Simulation summary

Q: What does LAK give for Mg6Bi3Sb (Cm) (remark: doubtful: so small a gap may close between the k-points)?
A: The theoretical E_g is 0.07 eV.

Task: estimate the DFT (PBEsol) result for tetragonal NiZr₂ (I4/mcm) (P = 3 GPa).
Answer: density of states within about 0.2 eV of the Fermi energy 0.998 states/eV per atom, free-carrier plasma energy averaged over all directions 3.581 eV, basal-plane Drude plasma energy ħω_p 3.687 eV, c-axis Drude plasma frequency 3.359 eV, direction-averaged ρλ 11.25 10⁻¹⁶ Ω m² and basal-plane resistivity scaling figure of merit (ρ_0λ) 10.69 10⁻¹⁶ Ω m²

Q: What does DFT (PBEsol) give for trigonal AlYN₂ (P3m1) (P = 6 GPa)?
A: The volume change is -3.950 %.

Task: estimate the DFT (PBE) result for hexagonal Cu₃Pt (P6̄m2).
Answer: formation enthalpy -0.05 eV atom⁻¹
Measurements on Cu3Pt (Pm-3m) find a formation enthalpy of -43.19 kJ/mol, or -0.1119 eV/atom (powder, direct synthesis calorimetry).

Task: estimate the PET-OMat-S+D3(BJ) (machine-learned potential) result for trigonal Al₃PAs₂ (P3m1).
Answer: formation enthalpy -0.46 eV atom⁻¹

Task: estimate the r2SCAN+rVV10 result for B2 NiAl (Pm-3m).
Answer: cell volume per atom 11.6 Å³ per atom
Experimentally, it has a volume of 11.96 Å³/atom (diffraction).

Task: estimate the DFT (PBEsol) result for rhombohedral germanium(II) telluride (P = 1.5 GPa).
Answer: volume change -3.039 %

Task: estimate the AM05+U result for tetragonal ZnMgO₂ (P4/mmm) (applied [001]–[100] shear of +1.5%).
Answer: m_e* 0.26 m_e

Q: What does DFT (PBEsol) give for half-Heusler hafnium nickel stannide?
A: The VRH Poisson's ratio is 0.248, the isotropic aggregate V_P is 4.840 km/s, the v_t (polycrystal) is 2.800 km/s and the Debye temperature Θ_D from the average sound velocity is 351.1 K.
Experimentally, HfNiSn (F-43m) has a Poisson's ratio of 0.223 (half-Heusler, polycrystal, hot-pressed).

Q: What does DFT (PBEsol) give for AlB2-type YB2 (P6/mmm)?
A: The cell volume per atom is 11.8 Å³ per atom.
When it is measured, the volume is 12.12 Å³/atom (diffraction).

Task: estimate the DFT-LDA result for lucabindiite (KAs₄O₆Cl).
Answer: m_e* 1.01 m_e

Q: What does GW (G₀W₀@PBE) give for trigonal Be₂MgN₂ (P3̄m1)?
A: The theoretical E_g is 5.63 eV.